As measured, unstrained Mg3N2 (Ia-3) has a band gap of 2.8 eV. At the HSE06 hybrid DFT level, trigonal Mg₃N₂ (P-3m1) ((11-20) in-plane biaxial strain of +3%, no out-of-plane cell relaxation) shows a computed smallest direct gap of 2.414 eV, a hole mass (harmonic mean over directions) of 0.432 m_e, an energy relative to the unstrained cell of 16.17 meV/atom and a mean in-plane stress, positive in tension of 7.120 GPa.

At the r2SCAN meta-GGA level, orthorhombic ZnGaNO (Pca2₁) (+3% uniaxial strain parallel to [100]) shows a lattice constant a of 5.740 Å, a lattice constant b of 6.351 Å, a lattice constant c of 5.185 Å, a density of 5.801 g/cm³, a mean distance to the nearest neighbour of 1.943 Å and a shortest distance from Ga to its first shell of neighbours of 1.924 Å.

According to HSE06 hybrid DFT, γ-MoNi₃ ((001) in-plane biaxial strain of +2.4%, no out-of-plane cell relaxation) has a density of states within about 0.2 eV of the Fermi level of 0.474 states/eV per atom, an energy relative to the unstrained cell of 22.24 meV/atom and a mean in-plane stress, positive in tension of 12.33 GPa.

In experiments on Ge (Fd-3m), the volume is 22.64 Å³/atom (298 K, diffraction). According to r2SCAN meta-GGA, cubic Ge (Pm-3n) has a volume of 19 Å³ per atom.

According to r2SCAN meta-GGA, Sc6As4TeS (C2/m) (+2% uniaxial strain along [001]) has a lattice constant a of 6.704 Å, a lattice constant b of 11.65 Å, a lattice constant c of 6.861 Å, a density of 4.794 g/cm³, a mean distance to the nearest neighbour of 2.683 Å and a shortest distance from As to its first shell of neighbours of 2.662 Å.

At the HISS level, tetragonal TiPt₂Al (P4/mmm) shows a lowest optical phonon at the zone centre (negative if imaginary) of 82.90 cm⁻¹.

According to rev-vdW-DF2, PdS6Br2 (P-1) (-0.5% uniaxial strain along [001]) has a hole mass (harmonic mean over directions) of 1.224 m_e, an energy relative to the unstrained cell of 0.050 meV/atom and a uniaxial stress, positive in tension of -0.102 GPa.

According to GGA-PBEsol, orthorhombic TiAlO₃ (Pnma) (biaxial ε_∥ = +3%, (001) plane) has a density of states within about 0.4 eV of the Fermi level of 0.432 states/eV per atom, a spin polarisation near the Fermi level of 97.53 %, a largest spin moment on one atom of 0.906 μB, an energy relative to the unstrained cell of 20.27 meV/atom and a mean in-plane stress, positive in tension of 11.82 GPa.

According to GGA-PBEsol, orthorhombic MoTlO₄ (Cmmm) has a longitudinal speed of sound in a polycrystal of 5.094 km/s, a transverse speed of sound in a polycrystal of 2.548 km/s and an elastic Debye temperature of 362.4 K.

According to HSE06 hybrid DFT, ZrAgSn (P-62m) has a bulk modulus of 106 GPa.

At the GFN1-xTB (tight binding) level, rhombohedral GeSi₃C₃ (R3m) (at a pressure of 2.5 GPa) shows a density of states within about 0.4 eV of the Fermi level of 0.206 states/eV per atom.

At the LDA+U level, rhombohedral CrNiF₆ (R-3) shows a largest spin moment on one atom of 1.916 μB.

According to r2SCAN+rVV10, monoclinic Bi₂GaSbTe₆ (Pm) (Pm site ordering, fraction of unlike pairs = 50%) has a lattice constant a of 7.432 Å, a lattice constant b of 4.237 Å, a lattice constant c of 10.65 Å, a density of 6.948 g/cm³ and a mean distance to the nearest neighbour of 2.906 Å.

According to WC, rhombohedral BaZnGe₂O₆ (R-3) has a bulk modulus of 107 GPa.

According to r2SCAN meta-GGA, tetragonal Pb₃CdSe₄ (P4/mmm) has a lattice constant a of 4.309 Å, a lattice constant c of 12.09 Å, a density of 7.767 g/cm³, a mean distance to the nearest neighbour of 2.918 Å, a shortest distance from Cd to its first shell of neighbours of 2.823 Å and a longest distance from Cd to its first shell of neighbours of 3.047 Å.

At the GGA-PBEsol level, trigonal CdHfF₆ (P-3) shows an energy relative to the R-3 order of 140.5 meV/atom and a hole mass (harmonic mean over directions) of 3.184 m_e.

According to r2SCAN meta-GGA, orthorhombic AgSbTe₂ (Cmmm) has a density of states within about 0.2 eV of the Fermi level of 0.392 states/eV per atom, a mean Fermi velocity of 7.966 10⁵ m/s and an energy relative to the Amm2 structure of -0.20 meV/atom.

According to HSE06 hybrid DFT, ZnTiN2 (I41/amd) (remark: doubtful) has a computed smallest direct gap of 1.542 eV.

According to GGA-PBEsol, trigonal CsK₄LiBi₂ (P3m1) has a density of states within about 0.2 eV of the Fermi level of 0.410 states/eV per atom.

At the HSE06 hybrid DFT level, tetragonal Li₂SrCrO₄ (I-42m) shows a volume of 12 Å³ per atom.

According to OFR2, cubic Nb₁₅Sn (Pm-3m) has a density of states within about 0.4 eV of the Fermi level of 1.163 states/eV per atom.

According to v2-sregTM, Ag2Pd2SbAs (P4mm) (on the lattice of Rh2Pd2SbAs) has a computed band gap of 0.0 eV.

According to GGA-PBEsol, Sc2In2AlN5 (R-3m) (R-3m order with 25% unlike pairs) has an energy of formation of -1.0 eV per atom.

According to r2SCAN meta-GGA, orthorhombic MgGa₂GeN₄ (Pmm2) (in the MgGa₂SnN₄ lattice) has a bulk modulus of 118 GPa.

At the N12-SX level, monoclinic Cd₃Zn₃S₄Se₂ (C2/m) shows a computed band gap of 0.8 eV.

According to WC, orthorhombic Y₄GeBiSe₂ (Imma) (at a pressure of 0.5 GPa) has a computed band gap of 0.0 eV.

According to r2SCAN meta-GGA, orthorhombic BiSb₃S₃Te₃ (Imm2) (at a pressure of 4 GPa) has a volume of 26 Å³ per atom.

According to GGA-PBEsol, rhombohedral GaAl₄N₂P₃ (R3m) (biaxial ε_∥ = -1.6%, (10-10) plane) has a volume of 16 Å³ per atom.

According to WC, orthorhombic Pb₂ZrSnO₆ (Pmm2) (biaxial ε_∥ = -1%, (001) plane) has a computed smallest direct gap of 2.573 eV.

At the r2SCAN meta-GGA level, trigonal NaMgBiI₆ (P312) shows a volume of 40 Å³ per atom.

According to HSE06 hybrid DFT, monoclinic Cd₄Mn₆TeS₃Se₆ (Pm) has a largest spin moment on one atom of 4.524 μB.

At the HSE06 hybrid DFT level, RuPd3Ir2Si3 (Imm2) (remark: doubtful: it includes the strain energy of another functional's geometry) shows an energy of formation of -0.6 eV per atom.